DFT results

At the PBEsol level, In incorporated on the Sn sublattice (In_Sn) (site 2 of 2) in SnGe2 (P3m1) (1/8 substitution) shows an a of 4.214 angstrom, a lattice parameter c of 10.40 angstrom, an average of the 4 shortest interatomic distances from the doping site of 2.597 angstrom and a ΔV/V (per-atom volumes) of -0.167 %.
According to optB88-vdW, a 2D slab of BN (P-6m2) (4L) has an energy of cleavage of 0.5 J/m².
At the LDA level, tetradymite-type Sb2SeTe2 (remark: doubtful: it includes the strain energy of another functional's geometry) shows a formation energy per atom of -0.2 eV atom⁻¹.
According to PBE, N incorporated on the O sublattice (N_O) in K2BiNbO6 (Fm-3m) (1/18 substitution) has an a of 8.284 angstrom, an average of the 2 shortest interatomic distances from the doping site of 2.103 angstrom and a ΔV/V (per-atom volumes) of 1.304 %.
At the PBEsol level, Y3Sc2InN6 (Cm) shows an average electron effective mass of 0.23 m0.
At the PBEsol level, the neutral N vacancy (V_N) (site 2 of 4) in ordered Ge1.5Si1.5N4 (Imm2) (28-atom supercell, elemental reference states) (remark: doubtful: it includes the strain energy of another functional's geometry) shows a defect formation energy of 3.3 eV.
At the MACE-MPA-0 (machine-learned potential) level, the neutral Se vacancy (V_Se) (next to 3 W) in NbWS2Se2 (P3m1) (24-atom supercell, elemental reference states) (remark: doubtful: it includes the strain energy of another functional's geometry) shows a defect formation energy of 2.4 eV.
At the PBEsol level, the (10-10) surface of wurtzite InN (P63mc) (9.2 Å film) shows an electron affinity of 4.9 eV. As measured, InN (P63mc) has an electron affinity of 5.8 eV (approximate value).
According to SCAN, TiMoN(110) (I41md) (slab thickness = 7.4 Å) has a DOS near E_F (about ±0.2 eV) of 0.745 states/eV per atom.
According to SCAN, a sheet of Ge10SiCP12 has an electron affinity of 4.4 eV.
At the PBEsol level, ε-Ti2N(100) (slab thickness = 9.8 Å) shows a γ_surf of 3.1 J/m².
At the LAK level, HgGeSe2 (Pmn21) (remark: doubtful: the k-points may have missed a band edge, or a crossing of bands) shows a computed energy band gap of 0.7 eV.
According to LAK, rock-salt CaTe has a bulk modulus K of 45 GPa. Experiment gives it a bulk modulus of 41.8 GPa (rocksalt).
According to PBEsol, ramsdellite MnO2 (remark: not the ground state) has a formation energy per atom of -1.7 eV atom⁻¹. In experiments on it, the formation enthalpy is -520.1 kJ/mol (orthorhombic, 298 K).
According to PET-OMAD-S+D3(BJ) (machine-learned potential), Zn6TeS2Se3 (C2) has a formation energy per atom of -0.6 eV atom⁻¹.
According to PW91, the neutral In vacancy (V_In) (site 2 of 2) in InGaAlN3 (P3m1) (36-atom simulation cell) (remark: doubtful: the moment doesn't fit the electron count, so bands are partly filled on this k-mesh) has a total magnetization of the cell of 2.759 μ_B and a maximum site-projected spin moment of 0.264 μ_B.
According to PBEsol, Co2B(101) (I4/mcm) (slab thickness = 8.0 Å) has a mean nearest-neighbour (NN) spacing of 2.047 angstrom, a slab thickness between the outermost nuclei of 6.717 angstrom and a closest atom–atom distance of 2.007 angstrom.
According to PBE, the neutral O vacancy (V_O) (site 1 of 4) in BaSrTi2O6 (P4mm) (30-atom simulation cell) (remark: doubtful: the moment doesn't fit the electron count, so bands are partly filled on this k-mesh) has a computed max. energy gap near E_F of 1.899 eV and a computed HOMO-LUMO gap of 0.000 eV. In experiments on BaSrTi2O6 (alloy, Pm-3m), the band gap is 3.46 eV (film, optical absorption edge).
According to PBEsol, the neutral Lu vacancy (V_Lu) in LuRu2Si2 (I4/mmm) (25-atom simulation cell) has a DOS near E_F (about ±0.4 eV) of 0.503 states/eV per atom.
According to PBE+D3(BJ), a 2D slab of ordered W0.5Mo0.5Te2 (Pmn21) (4L) has a mean nearest-neighbour (NN) spacing of 2.741 angstrom, a thickness t measured between outermost atomic centres of 24.52 angstrom and a mean interlayer distance of 6.791 angstrom.
At the PBE level, the (11-20) surface of CdSnTe3 (R3m) (4.4 Å film) shows an electron affinity of 3.9 eV.
At the PET-MAD-S 1.6 (machine-learned potential) level, K2HgAs(10-10) (P63/mmc) (slab thickness = 4.5 Å) shows a γ_surf of 0.2 J/m².
At the HSE03 level, a 2D slab of orthorhombic GeS (1-layer) shows an electron affinity of 3.1 eV. In the lab, GeS (Pnma) shows an electron affinity of 4.11 eV (photoemission ionisation energy minus band gap).
According to PBEsol+D3(BJ), a 2D slab of 2H epsilon-GaSe (2L) has an electron affinity of 3.8 eV. When GaSe (phase not stated) is measured, the electron affinity is 3.35 eV.
At the PET-MAD-S 1.6 (machine-learned potential) level, P incorporated on the S sublattice (P_S) (next to 1 Nb and 2 W) in Nb2WMoS8 (Pmm2) (1/16 substitution) (remark: doubtful: it includes the strain energy of another functional's geometry) shows an energy of substitution of 1.8 eV.
According to r2SCAN, vanadium incorporated on the Sn sublattice in SnGe2O6 (C2/c) (1/4 substitution) has an energy of substitution of -2.1 eV.
According to PBEsol, a neutral As vacancy in Ni2AsSb (P-6m2) (32-atom cell, from the pure elements) (remark: doubtful: it includes the strain energy of another functional's geometry) has a defect formation energy of 2.2 eV.
According to LDA, I incorporated on the Se sublattice (I_Se) (next to 3 W) in WMoSe2Te2 (P3m1) (1/8 substitution) (remark: doubtful: it includes the strain energy of another functional's geometry) has an energy of substitution of 1.2 eV.
According to PBE, a neutral Ga self-interstitial (Ga_i) in InGaPAs (R3m) (28-atom supercell, elemental reference states) (remark: doubtful: it includes the strain energy of another functional's geometry) has a defect formation energy of 3.1 eV.
According to PBE, Ru3Rh(001) (Cmcm) (slab thickness = 4.3 Å) has an electron work function of 5.0 eV.
At the PET-OMAD-S (machine-learned potential) level, ordered Mg0.875Zn0.125 (P-6m2) shows a G_Hill of 19.81 GPa, a Hill-averaged Young's modulus of 50.77 GPa, an alloy formation energy referenced to the P63/mmc phases of magnesium and zinc of 2.542 meV atom⁻¹, an isotropic Poisson ratio (VRH) of 0.281, a polycrystalline longitudinal elastic wave velocity v_l of 5.295 km/s and a polycrystalline transverse sound velocity of 2.921 km/s.
According to LDA, the neutral S vacancy (V_S) (3-fold site) in a sheet of TiS3 (32-atom simulation cell) (remark: doubtful) has an electron affinity of 5.3 eV.